Crystal & Space group & Case & measured & Method & Remark & V/N [Å³ per atom] \\
\hline
rhombohedral Bi$_2$Te$_3$ & R-3m & uniaxial [1-100] strain of -1.2% & unstrained Bi2Te3 (R-3m): volume 33.95 Å³/atom (diffraction) & rVV10 & - & 36.0 \\
inverse Heusler Mn$_2$RuSn & - & -0.5% equibiaxial strain in (111) & - & r2SCAN meta-GGA & - & 15.6 \\
CuIn$_3$As$_2$Se$_2$ & P-4m2 & - & - & PET-OMAD-S (machine-learned potential) & - & 26.1 \\
W$_3$Nb & Cmcm & - & - & r2SCAN+D3(BJ)-ATM+SOC & - & 16.2 \\
CaMg$_2$Bi$_2$ & P-3m1 & under an applied pressure of 2 GPa & CaMg2Bi2 (P-3m1) at ambient pressure: volume 29.57 Å³/atom (173 K, diffraction) & DFT (PBEsol) & - & 28.1 \\
GaSnSb & P-3m1 & uniaxial [1-100] strain of +3% & - & DFT-LDA & - & 30.2 \\
BaSrSbI & R3m & - & - & DFT-LDA & - & 39.4 \\
Ba$_2$HgCu & R3m & - & - & MACE-MPA-0 (machine-learned potential) & - & 42.4 \\
CdSnSiO$_5$ & C2/c & - & - & HSE06 hybrid DFT & - & 12.3 \\
BeHg$_3$SeTe$_3$ & R3m & - & - & r2SCAN meta-GGA & - & 30.7 \\
FeSi & Pm-3m & +1% biaxial strain in the (110) plane & - & HSE12s & - & 9.9 \\
ZnGa$_2$Se$_4$ & P-42m & - & - & DFT-LDA & - & 22.8 \\
Zr$_3$TiN$_2$ & Amm2 & - & - & DFT (PBEsol) & - & 14.8 \\
Pd$_2$AuIn$_4$ & C2/m & - & - & BLYP & - & 24.6 \\
SnSi$_2$ & I4$_1$/amd & -1.5% equibiaxial strain in (001) & - & PET-OMat-S (machine-learned potential) & - & 24.7 \\
Pt$_2$CoIn & P4/mmm & - & - & MS1 & - & 15.3 \\
TaNbRu$_4$Rh$_2$ & P4/mmm & - & - & DFT (PBEsol) & - & 14.3 \\
NaSr$_2$CsCl$_6$ & R3 & - & - & PET-OMAD-S (machine-learned potential) & - & 32.2 \\
Ba$_3$Sr$_4$O$_7$ & Immm & uniaxial [001] strain of -3.6% & - & rigid-ion Morse (force field) & - & 18.4 \\
NaLiTeO$_4$ & I-4 & - & - & r2SCAN meta-GGA & - & 16.1 \\
Cd$_3$Zn$_3$SeTe$_5$ & P3m1 & uniaxial [0001] strain of +2% & - & r2SCAN meta-GGA & - & 31.1 \\
Sr$_4$AgAu$_3$Bi$_4$ & Cm & - & - & DFT (PBEsol) & - & 28.4 \\
CaHfBi$_2$ & C2/m & - & - & HSE06 hybrid DFT & - & 29.7 \\
GaAl$_2$B$_2$N$_5$ & Cm & - & - & HSE06 hybrid DFT & - & 8.6 \\
CsCaScF$_6$ & P-6 & - & - & PET-MAD-S 1.6 (machine-learned potential) & - & 13.7 \\
NiAs-type NbS & P6$_3$/mmc & -1.5% equibiaxial strain in (10-10) & unstrained NbS (P63/mmc): volume 15.42 Å³/atom (diffraction) & DFT (PBEsol) & - & 14.9 \\
rhombohedral ScF$_3$ & R-3c & - & ScF3 (Pm-3m): volume 16.15 Å³/atom (300 K, diffraction) & OFR2 & - & 15.1 \\
In$_2$Ga$_2$Sb$_3$As & P3m1 & -1.5% equibiaxial strain in (0001) & - & DFT (PBEsol) & - & 29.4 \\
ZnGePAs & R3m & at 1 GPa & - & r2SCAN+SOC & - & 21.1 \\
SnPtS2Te2 & P2/m & -1.2% uniaxial strain along [100] & - & DFT-LDA & doubtful: it relaxed to a cell whose proportions differ from the given one's by over 8% & 23.4 \\
Ga$_4$AlAs$_5$ & I-4m2 & - & - & PET-OMAD-S (machine-learned potential) & - & 22.8 \\
Cd$_2$Pt$_3$Si & R-3m & - & - & SevenNet-0 (machine-learned potential) & - & 17.0 \\